Computed values

CuSrSi (P6$_3$/mmc, no. 194) was studied in PET-OMAD-S (machine-learned potential), where its cell volume per atom equals 22.0 Å³/atom.
Within vdW-DF2, ordered LiIn$_{0.5}$Al$_{0.5}$Se$_2$ (I$\bar{4}$, no. 82) is found to have a cell volume per atom of 26.8 Å³/atom.
Ga$_3$Cd$_3$Te$_2$SeI$_3$ (P31m, no. 157) was studied in r2SCAN+D3(BJ), where its cell volume per atom equals 32.3 Å³/atom.
ordered BeTe$_{0.75}$Se$_{0.25}$ (Amm2, no. 38) (biaxial ε$_∥$ = +2%, (010) plane) was studied in PET-MAD-S 1.6+D3(BJ) (machine-learned potential), where its cell volume per atom equals 22.3 Å³/atom.
CuScTe$_2$ (R3m, no. 160) was studied in rMS-RPBEl, where its cell volume per atom equals 26.7 Å³/atom.
In experiments on unstrained Pt3Cr (Pm-3m), the volume is 14.52 Å³/atom (diffraction). L12 Pt$_3$Cr (biaxial ε$_∥$ = +1.5%, (110) plane) was studied in PET-OMat-S (machine-learned potential), where its cell volume per atom equals 15.2 Å³/atom.
ordered Rb$_3$TeSe$_{0.5}$S$_{0.5}$ (P3, no. 143) was studied in r2SCAN+SOC, where its cell volume per atom equals 41.7 Å³/atom.
CdScCsBr$_6$ (P312, no. 149) was studied in DFT-LDA, where its cell volume per atom equals 35.5 Å³/atom.
Within HSE06 hybrid DFT, Mn$_3$V$_2$ (Fmmm, no. 69) is found to have a cell volume per atom of 11.3 Å³/atom.
Within HSE06 hybrid DFT, LuNa$_3$I$_6$ (R3, no. 146) is found to have a cell volume per atom of 39.1 Å³/atom.
CuAuZr$_2$ (Cmmm, no. 65) was studied in HSE03, where its cell volume per atom equals 18.7 Å³/atom.
ordered In$_{0.2}$Ga$_{0.8}$As$_{0.4}$Sb$_{0.6}$ (R3m, no. 160) ([0001] axis strained uniaxially by +1.5%) was studied in PET-OMat-S (machine-learned potential), where its cell volume per atom equals 29.0 Å³/atom.